We ran r2SCAN on orthorhombic PbCd₂S₃ in Imm2 and found that its static k value is 10.7.
We ran r2SCAN on monoclinic ordered MgAg₂SiSe₀.₅S₃.₅ in Pm and found that its incompressibility is 58 GPa.
When schiavinatoite (BNbO₄) is calculated with PET-OMAD-S (machine-learned potential), the C44 is 144.8 GPa, the Poisson's ratio (Hill) is 0.272, the longitudinal sound velocity vl (polycrystalline) is 9.204 km/s, the vt (polycrystal) is 5.153 km/s and the Debye temperature (elastic) is 825.7 K.
We ran HSE06 on orthorhombic HfCu in Cmme and found that its volume per atom is 17.1 A^3/atom.
We ran rVV10 on triclinic H₃F₂ in P1 (remark: without LO-TO splitting) and found that its top zone-centre optical mode is 4311 cm⁻¹.
When orthorhombic ordered InP₀.₂₅Sb₀.₇₅ in Amm2 is calculated with PET-OMAD-S (machine-learned potential), the volume per atom is 32.1 A^3/atom.
We ran PBEsol on rhombohedral TiV₂MoO₆ in R3 ((112̄0)-plane biaxial strain: -1.2%) and found that its volume per atom is 9.9 A^3/atom.
We ran LDA (VWN) on triclinic Zr₃CuAu₂Ga₃Sn₃ in P1̄ and found that its average DOS within approximately ±0.4 eV of the Fermi level is 0.411 states/eV per atom.
We ran r²SCAN+rVV10 on Sc2Co3Ga in R-3m (+1% uniaxial strain along [1-100]) and found that its average DOS within approximately ±0.2 eV of the Fermi level is 1.111 states/eV per atom, its E_strain is 0.803 meV/atom and its uniaxial stress (tension positive) is 1.888 GPa.
We ran PBEsol on trigonal K₆O₂Te in P3̄1m and found that its incompressibility is 15 GPa.
We ran HSE06 on ε-molybdic oxide and found that its calculated Eg (direct) is 4.256 eV. As measured, MoO3 (orthorhombic alpha-MoO3, Pnma) has a smallest direct gap of 3.2 eV (nanostructure, diffuse reflectance spectroscopy).
We ran r2SCAN on orthorhombic NbC (niobium(IV) carbide) in Amm2 and found that its density ρ is 7.509 g/cm^3, its average nearest-neighbor distance is 2.273 Å and its mean interatomic distance between carbon and its 6 nearest neighbouring atoms is 2.273 Å. In experiments on NbC (cubic, Fm-3m), the density is 7.82 g/cm³ (298 K).
When orthorhombic lanthanum gallium oxide ((001)-plane biaxial strain: -0.75%) is calculated with r2SCAN, the static k value is 26.4. In the lab, unstrained LaGaO3 (distorted perovskite, Pnma) shows a static permittivity of 25.
We ran HSE06 on CsK3Au2As2 in Pm and found that its calculated band-gap energy is 1.47 eV.
We ran PET-OMAD-S (machine-learned potential) on tetragonal ZnTl₂Se₄ in P4̄2m and found that its incompressibility is 33 GPa.
We ran PBEsol on LaSeO3F in P-1 (-3% uniaxial strain along [001]) and found that its volume per atom is 18.4 A^3/atom.
We ran LDA on orthorhombic CsPbBr3 in Pnma (+1.2% uniaxial strain along [100]) and found that its volume per atom is 34.3 A^3/atom. Measurements on unstrained CsPbBr3 (Pnma) find a volume of 39.83 Å³/atom (diffraction).
We ran rVV10 on 3R-tantalum(IV) sulfide in R3m (uniaxially strained by -1% along [0001]) and found that its volume per atom is 19.8 A^3/atom. In experiments on unstrained TaS2 (Fmm2), the volume is 35.06 Å³/atom (diffraction).
We ran SCAN on monoclinic AuAlS₂ in C2/c ((001)-plane biaxial strain: +0.75%) and found that its calculated Eg (direct) is 1.434 eV.
We ran DSH on M-YTaO4 in C2/c (at 4.5 GPa) and found that its calculated Eg (direct) is 7.002 eV. As measured, YTaO4 (C2/c) at ambient pressure has an optical gap of 5.0 eV (single crystal, absorption edge from Tauc plots of polarized transmittance).
When rhombohedral Cd₃Zn₄Se₇ in R3m is calculated with PBEsol, the frequency of the lowest Γ-point optical mode (negative values denote imaginary frequencies) is 21.39 cm⁻¹.
When trigonal ZrVI₆ in P3̄1m is calculated with PBEsol0 (remark: not the ground state), the calculated band-gap energy is 2.21 eV.
We ran r²SCAN+D4 on monoclinic Ga₄SiO₈ in C2/m ((001)-plane biaxial strain: +3%) and found that its average high-frequency dielectric constant is 3.545 and its directionally averaged long-wavelength refractive index is 1.883.
When C15 LaRh₂ is calculated with vdW-DF3-opt1, the enthalpy of formation is -0.70 eV/atom.
When CsCl-type rhodium aluminide ((110)-plane biaxial strain: -3%) is calculated with PBEsol, the average DOS within approximately ±0.2 eV of the Fermi level is 0.306 states/eV per atom, the mean carrier speed at the Fermi energy is 5.187 10⁵ m/s, the E_strain is 33.06 meV/atom and the mean in-plane stress σ∥ (positive = tensile) is -14.40 GPa.
When orthorhombic ordered Mg₀.₂Zn₀.₈Se₀.₂Te₀.₈ in Imm2 is calculated with PBEsol, the volume per atom is 27.7 A^3/atom.
When rhombohedral YAsO₃ in R3m is calculated with PBEsol, the enthalpy of formation is -2.45 eV/atom.
When RbK2Cu3AsP in R3m is calculated with r²SCAN+D4, the volume per atom is 24.0 A^3/atom.
When SrLaFe2O6 in Fm-3m is calculated with r²SCAN+rVV10, the average DOS within approximately ±0.4 eV of the Fermi level is 0.239 states/eV per atom, the spin polarisation near the Fermi level is -19.57 % and the maximum local spin moment is 3.432 Bohr magnetons.
When tetragonal CsCaP in P4/nmm (at a pressure of 4 GPa) is calculated with r2SCAN, the volume per atom is 30.8 A^3/atom.
When MgInAlSe3S in P1 is calculated with HSE06, the calculated band-gap energy is 2.92 eV.
When tetragonal Nb₃Fe₂Pd in P4/mmm is calculated with HSE06, the total magnetic moment per atom is 0.70 μB/atom.